compound	space group	case	experiment	method	result
fluorite-type barium difluoride	-	-	refractive index 1.45 (infrared window)	r2SCAN, of the electrons alone, at long wavelengths	birefringence Δn 0.000; index of refraction 1.511
tetragonal Sr2HgPb	I4/mmm	-	-	r2SCAN+rVV10	mean atomic volume 32.3 A^3/atom
rhombohedral YbSbN2	R-3m	-	-	GGA-PBE	maximum on-site magnetic moment 0.39 μB; saturation magnetisation μ_0M_s 0.00 T; unsigned degree of spin polarisation at EF 0.0 %; energy advantage of parallel spin alignment over the best alternative arrangement -8 meV per magnetic atom
trigonal AuSbTe2	P3m1	-	-	HSE	mean atomic volume 30.8 A^3/atom
cubic indium monoiodide (InI)	Fm-3m	-	InI (Cmcm): volume 37.20 Å³/atom (diffraction)	optB86b-vdW	mean atomic volume 41.1 A^3/atom
TlAgTe	P4/nmm	-	-	HSE	computed bandgap energy 0.95 eV
tetragonal magnesium indium telluride (MgIn2Te4)	I-42m	start: r²SCAN	-	G0W0@r2SCAN	lowest direct r2SCAN+G0W0 bandgap 1.71 eV; ΔEg (direct minus fundamental, G0W0 from r²SCAN) 0.00 eV
cubic LuTl3	Pm-3m	-	-	PBEsol with the coupling to phonons	linear specific heat coefficient 7.83 mJ/(mol K²)
Li5Cu2Ge2	P-3m1	-	-	r²SCAN	mean atomic volume 13.8 A^3/atom
monoclinic CdGeP2S6	Pc	-	-	r2SCAN+rVV10	mean atomic volume 21.1 A^3/atom
RbHf2N3	I4/mmm	-	-	DD-r2SCANH with spin-orbit coupling	smallest vertical gap relative to the band gap Eg, both from DD-r2SCANH 0.00 eV
orthorhombic barium dibromide (BaBr2)	Amm2	-	-	r2SCAN+rVV10	net magnetization 0.00 μB per atom
Mg2RhAl	F-43m	-	-	r2SCAN, from the optical spectrum	Drude plasma frequency 6.69 eV
monoclinic NaSn2SbS4	Cm	-	-	r²SCAN	mean atomic volume 25.4 A^3/atom
KBaNbO4	Cm	-	-	r²SCAN	mean atomic volume 15.7 A^3/atom
monoclinic ClO2F7	C2	-	-	r2SCAN+rVV10	formation enthalpy -0.47 eV/atom
orthorhombic CsKAsP2	Fmmm	-	-	r2SCAN+rVV10	net magnetization 0.00 μB per atom
rhombohedral K4BeSb2	R-3m	-	-	r2SCAN+rVV10	theoretical density 2.44 g/cm^3; E_hull (compound itself excluded from the hull) 0 meV atom⁻¹; cohesive energy Ec 2.36 eV/atom
orthorhombic NaHf2N3	Cmcm	-	-	r2SCAN, averaged at 300 K	average effective mass of holes 0.354 m0
ThRuH3	Pm-3m	-	-	GGA-PBE	theoretical density 10.57 g/cm^3; E_hull (compound itself excluded from the hull) 72 meV atom⁻¹; cohesive energy Ec 4.30 eV/atom; DOS at the Fermi level 0.47 per eV per atom
rhombohedral Na3Cu3As2	R-3m	-	-	r²SCAN	theoretical density 4.40 g/cm^3; E_hull (compound itself excluded from the hull) -12 meV atom⁻¹; cohesive energy Ec 2.96 eV/atom
cubic Cs2Pb2O3	I213	-	-	an optimally tuned hybrid (PBE-based)	tuned SR EXX fraction 19.6 %; second central moment of the Wannier function used in the tuning procedure 1.78 Å²
triclinic TaWO5(ClO2)	P-1	-	-	r2SCAN+rVV10	net magnetization 0.00 μB per atom
YBe2Al2	I4/mmm	-	-	GGA-PBEsol	ρel-ph (T = 300 K, lowest-resistivity direction) 8.08 uOhm cm; resistivity anisotropy ρ_max/ρ_min 2.04; electron-phonon resistivity at 77 K in the Ziman approximation 0.76 uOhm cm; phonon-limited (1/ρ)(dρ/dT) at room temperature 0.444 % per K; Drude scattering time τ at room temperature 21.1 fs; unscreened plasma energy ħω_p calculated with the PBEsol functional 4.89 eV